Task: estimate the PBEsol+DMFT result for tetragonal LiRhCo₂C (P4/mmm).
Answer: max. long-lived d moment (PM state) 0.798 μ_B, maximum short-time (τ = 0) d-shell moment 1.552 μ_B and mass enhancement m*/m 2.666

Task: estimate the PBEsol0 result for hexagonal PbTe (P6₃/mmc) (-2% axial strain in the [0001] direction) (remark: doubtful).
Answer: calculated energy band gap 0.70 eV
In experiments on unstrained PbTe (rock salt, Fm-3m), the band gap is 0.19 eV (4 K, earlier experiment).

Task: estimate the r2SCAN meta-GGA result for orthorhombic Ti₃InO (Cmcm) (pressure: 9 GPa).
Answer: average DOS within approximately ±0.2 eV of the Fermi level 0.528 states/eV per atom

Task: estimate the optB86b-vdW result for tetragonal Ba₂Au₃In₄Ga (P4̄m2).
Answer: average DOS within approximately ±0.2 eV of the Fermi level 0.561 states/eV per atom

Task: estimate the DFT (PBEsol) result for monoclinic In₃Ga₂As₅ (C2) (-1.2% (100) biaxial strain).
Answer: strain-induced change in total energy 2.473 meV/atom and average in-plane stress (tensile positive) -1.201 GPa

Q: What does HSE06 hybrid DFT give for monoclinic Cu₂MnSiSSe₃ (Cm)?
A: The strong-absorption onset (α = 10 μm⁻¹) is 3.110 eV, the reflectance at 589 nm is 23.03 %, the real refractive index (589 nm) is 2.846, the imaginary part of the refractive index at 589 nm is 0.005, the real refractive index (193 nm) is 2.460 and the imaginary part of the refractive index at 193 nm is 1.528.

Q: What does DFT (PBEsol) give for tetragonal Cs₂PbCl₂At₂ (I4/mmm)?
A: The volume is 43.6 A^3/atom.

Q: What does optB88-vdW give for AuIF6 (Fm-3m)?
A: The lowest Γ-point phonon frequency excluding acoustic modes (imaginary reported as negative) is -39.70 cm-1.

Task: estimate the GW (G₀W₀@r2SCAN) result for K2LiAg3V2O8 (P-4) (+2% biaxial strain in the (001) plane, other dimensions held).
Answer: calculated energy band gap 3.37 eV

Q: What does r2SCAN+D3(BJ)-ATM give for rhombohedral RbI (R3m)?
A: The volume is 49.5 A^3/atom.
Experimentally, RbI (Fm-3m) has a volume of 49.21 Å³/atom (diffraction).

Q: What does rev-vdW-DF2 give for orthorhombic BaFePtP₂ (F222) (-4.5% axial strain in the [110] direction)?
A: The net magnetization is 0.00 μB per atom.

Q: What does r2SCAN meta-GGA give for cubic WAg (Pm3̄m) (pressure: 9 GPa)?
A: The average DOS within approximately ±0.2 eV of the Fermi level is 1.142 states/eV per atom and the mean carrier speed at the Fermi energy is 4.068 10⁵ m/s.

Q: What does TASK give for trigonal HgSe (P3₂21) (+0.8% axial strain in the [11̄00] direction)?
A: The hole effective mass m_h* harmonically averaged over directions is 1.359 m₀.
In experiments on unstrained HgSe (zinc blende, F-43m), the hole mass is 0.78 m_e (single value).

Q: What does MACE-MPA-0 (machine-learned potential) give for cubic TiTaFeCo (F4̄3m)?
A: The longitudinal sound speed in the polycrystalline material is 4.943 km s⁻¹, the isotropic aggregate V_S is 2.265 km s⁻¹ and the θ_D from elastic constants is 316.6 K.

Task: estimate the DFT-LDA result for monoclinic Ba₂SrCdTe₄ (P2/m).
Answer: hole effective mass m_h* harmonically averaged over directions 0.265 m₀

Q: What does WC give for ZrVCu2Ga4 (P4mm)?
A: The average DOS within approximately ±0.2 eV of the Fermi level is 0.539 states/eV per atom.